[PBE0] spinel zinc chromite: volume = 10.3 Å3/atom [lab value: volume = 10.32 Å³/atom (298 K, diffraction)]
[r²SCAN+rVV10] Ag2Nb(S2)(P2S6) [Pnma]: volume = 21.0 Å3/atom [lab value: volume = 20.92 Å³/atom (diffraction)]
[rev-vdW-DF2] B2 TmAu: volume = 21.8 Å3/atom [lab value: volume = 21.73 Å³/atom (diffraction)]
[revTPSS] antifluorite dimagnesium germanide [Fm-3m]: volume = 21.5 Å3/atom
[optB88-vdW] MgBr2 (magnesium dibromide) [P-3m1]: volume = 26.9 Å3/atom
[RPBE] rock-salt europium monosulfide [Fm-3m]: volume = 26.3 Å3/atom [lab value: volume = 26.58 Å³/atom (diffraction)]
[DFT (PBEsol)] rutile MnF2 [P42/mnm]: volume = 12.8 Å3/atom [lab value: volume = 13.11 Å³/atom (diffraction)]
[hybrid DFT (HSE06)] antifluorite rubidium sulphide [Fm-3m]: volume = 39.3 Å3/atom [lab value: volume = 37.31 Å³/atom (diffraction)]
[RPBE] Rb2CO3 (dirubidium carbonate) [P21/c] (remark: it relaxed far from the starting structure): volume = 21.2 Å3/atom [lab value: volume = 17.98 Å³/atom (diffraction)]
[PBE0] Sr2ZnSn2OS6 [P-421m]: volume = 25.1 Å3/atom
[DFT (PBE)] KEuSiS4 [P21]: volume = 26.6 Å3/atom [lab value: volume = 24.64 Å³/atom (170 K, diffraction)]
[HSE06+D3] L12 ZrRh3 [Pm-3m]: volume = 14.4 Å3/atom [lab value: volume = 14.68 Å³/atom (diffraction)]
[BLYP] Sr3Cu2Sc2O5S2 [I4/mmm]: volume = 16.4 Å3/atom [lab value: volume = 15.42 Å³/atom (diffraction)]
[RPBE] Zn2MoO4(SeO3) [P21] (remark: it relaxed far from the starting structure): volume = 18.9 Å3/atom [lab value: volume = 13.87 Å³/atom (293 K, diffraction)]
[SCAN] CsCl-type RhGa: volume = 13.4 Å3/atom [lab value: volume = 13.55 Å³/atom (diffraction)]
[r²SCAN+D4] Cs2Sb [Pnma]: volume = 48.7 Å3/atom [lab value: volume = 46.27 Å³/atom (diffraction)]
[PBEsol, at 300 K with vibrations, on the crystal relaxed again in that] MnP-type nickel monosilicide: volume = 11.9 Å3/atom [lab value: volume = 12.15 Å³/atom (diffraction)]
[optB86b-vdW] α-tetraphosphorus trisulfide: volume = 24.0 Å3/atom [lab value: volume = 24.29 Å³/atom (diffraction)]
[HSE06+D3] PbTaSe2 [P-6m2]: volume = 22.9 Å3/atom [lab value: volume = 23.96 Å³/atom (diffraction)]
[RPBE] green phase Er-211: volume = 14.2 Å3/atom [lab value: volume = 13.53 Å³/atom (diffraction)]
[DFT (r2SCAN)] NaCl-type potassium hydride: volume = 22.7 Å3/atom [lab value: volume = 23.15 Å³/atom (diffraction)]
[r²SCAN0] CoGa3 [P42/mnm]: volume = 15.5 Å3/atom [lab value: volume = 15.60 Å³/atom (diffraction)]
[vdW-DF-cx] CuSe3Br [Pmna]: volume = 24.1 Å3/atom [lab value: volume = 24.80 Å³/atom (diffraction)]
[DFT (r2SCAN)] trigonal strontium digermanide: volume = 25.4 Å3/atom [lab value: volume = 25.11 Å³/atom (diffraction)]